First-principles data

orthorhombic silica (space group No. 33), +1.2% uniaxial deformation along [010] by PET-OMat-S (machine-learned potential) → mean atomic volume 15.7 Å3/atom; vs expt.: unstrained SiO2 (P3221): volume = 12.58 Å³/atom (298 K, diffraction)
soda niter (sodium nitrate) by r2SCAN → mean atomic volume 12.0 Å3/atom; vs expt.: volume = 12.48 Å³/atom (293 K, diffraction)
monoclinic La₃SmCr₄O₁₂ (space group No. 6) by PBE+U → mean atomic volume 12.2 Å3/atom
monoclinic nickel diphosphide (space group No. 15) by PBE → mean atomic volume 14.9 Å3/atom; vs expt.: volume = 14.59 Å³/atom (diffraction)
tetragonal HfNbC₂ (space group No. 123) by PBEsol → mean atomic volume 11.6 Å3/atom
triclinic YTaBr₂Cl₆ (space group No. 1), +1% uniaxial deformation along [001] by PBE+D3(BJ) → mean atomic volume 29.5 Å3/atom
trigonal Ga₃AlIn₂N₆ (space group No. 157) by r2SCAN → mean atomic volume 12.5 Å3/atom
tetragonal Pb₂ZrSnO₆ (space group No. 123) by LDA → mean atomic volume 13.7 Å3/atom
hexagonal actinium nitride (space group No. 186) by r2SCAN → mean atomic volume 25.0 Å3/atom
orthorhombic titanium monosilicide (space group No. 65), +1.5% uniaxial deformation along [001] by PBE → mean atomic volume 14.6 Å3/atom
hexagonal Pd₂Na (space group No. 194) by PET-MAD-S 1.6 (machine-learned potential) → mean atomic volume 17.7 Å3/atom
FeB-type hafnium monosilicide by PET-OMAD-S (machine-learned potential) → mean atomic volume 16.7 Å3/atom; vs expt.: volume = 16.97 Å³/atom (diffraction)
rock-salt indium nitride by PBE → mean atomic volume 13.0 Å3/atom; vs expt.: InN (P63mc): volume = 15.39 Å³/atom (diffraction)
monoclinic ordered Ge₀.₂₅Si₀.₇₅O₂ (space group No. 12) by LDA → mean atomic volume 8.1 Å3/atom
trigonal GaBCO (space group No. 156), under 10 GPa pressure by MACE-MPA-0 (machine-learned potential) → mean atomic volume 8.9 Å3/atom
rhombohedral lithium indium oxide (space group No. 166), +1.5% uniaxial deformation along [0001] by PET-OMAD-S (machine-learned potential) → mean atomic volume 11.0 Å3/atom
BaMnSb2 (space group I4/mmm) by PBEsol → mean atomic volume 29.0 Å3/atom; vs expt.: volume = 31.22 Å³/atom (diffraction)
monoclinic lanthanum lutetium oxide (space group No. 12), +1% uniaxial deformation along [100] by PBEsol → mean atomic volume 14.4 Å3/atom
tetragonal ordered Ga₀.₅Al₀.₅N (space group No. 123), -1% uniaxial deformation along [001] by LDA → mean atomic volume 8.6 Å3/atom
1T-PtSe2 (space group P-3m1), -1% uniaxial strain along [0001] by rev-vdW-DF2 → mean atomic volume 20.9 Å3/atom; vs expt.: unstrained PtSe2 (P-3m1): volume = 20.18 Å³/atom (diffraction)
trigonal Cd₃S₂Te (space group No. 156) by SevenNet-0 (machine-learned potential) → mean atomic volume 29.3 Å3/atom
trigonal Ta₅MoC₆ (space group No. 164) by PBE → mean atomic volume 11.1 Å3/atom
orthorhombic YScAlN₃ (space group No. 44), +1.2% uniaxial deformation along [001] by PET-OMat-S (machine-learned potential) → mean atomic volume 11.8 Å3/atom
rhombohedral Al₂NP (space group No. 160) by r2SCAN+D3(BJ)-ATM → mean atomic volume 14.9 Å3/atom